formula	space group	functional	remark	result	measured
LaAlS3	No. 119	DFT-r2SCAN	doubtful	hole mass (harmonic mean over directions) 1.361 m_e	-
TiO2	P3121	DFT-r2SCAN	-	volume 18 Å³ per atom	TiO2 (P42/mnm): volume = 10.39 Å³/atom (diffraction)